Simulation summary

| Formula | Space group | observed | Theory | Remark | Result |
|---|---|---|---|---|---|
| CsCl-type LaCd | Pm-3m | volume 29.66 Å³/atom (diffraction) | DFT (r2SCAN) | - | volume 30.4 Å³ per atom |
| TiNb2B6 | R-3m | - | DFT (r2SCAN) | doubtful | density of states within about 0.4 eV of the Fermi level 0.237 states/eV per atom |
| Al3PAs2 | I-4m2 | - | HSE06@PBE | - | computed smallest direct gap 2.550 eV |
| zinc oxide | #216 | ZnO (P63mc): volume 11.80 Å³/atom (diffraction) | DFT (PBEsol) | - | volume 11.8 Å³ per atom |